Computed values

formula & space group & system & functional & remark & result & experimental value \\
\hline
TiAl3-type Ga3Ta & - & - & r2SCAN & - & volume 15.6 A^3/atom & volume = 16.05 Å³/atom (diffraction) \\
Cd7MgO8 & Cm & - & HSEsol & - & volume 15.2 A^3/atom & - \\
Nb5Si3 & I4/mcm & - & r2SCAN & - & mean energy for a set of vacant lattice sites 2.21 eV & - \\
Mo12Zn11HgO48 & C2 & - & r2SCANh & - & magnetization M 0.00 μ_B/atom & - \\
Ag3Pd2Li & Cmmm & - & r2SCAN & - & volume 15.8 A^3/atom & - \\
Sn3AgBa3 & C2/m & - & r2SCAN+rVV10 & - & volume 35.5 A^3/atom & - \\
PtIrLa3 & C2/m & - & r2SCAN & - & theoretical density 8.59 g/cm3; decomposition energy (negative if stable) 28 meV/atom; crystal binding energy relative to isolated atoms 5.81 eV per atom; density of states at the Fermi energy 0.67 per eV per atom & - \\
BiTi5 & P21/m & - & r2SCAN+rVV10 & the magnetic order is undecided & maximum local moment m_max 0.91 Bohr magnetons; magnetization 0.17 T; magnitude of the spin polarization at the Fermi level 0.00 % & - \\
Ga7InSb8 & F-43m & - & r2SCAN & - & theoretical density 5.53 g/cm3; decomposition energy (negative if stable) 11 meV/atom; crystal binding energy relative to isolated atoms 2.89 eV per atom & - \\
MnZrGe & P-62m & - & r2SCAN & - & shear modulus 80 GPa; elastic modulus 195 GPa & - \\
CsHf2As3O12 & R-3c & - & HSE06 & - & calculated minimum direct energy gap 6.48 eV & - \\
ZnMg3Se4 & P-43m & carriers: holes & a thermal average over PBEsol's bands (fitted to HSE06's, with spin-orbit coupling) & - & valence-band conductivity effective mass based on HSE06 bands 1.172 m₀ & - \\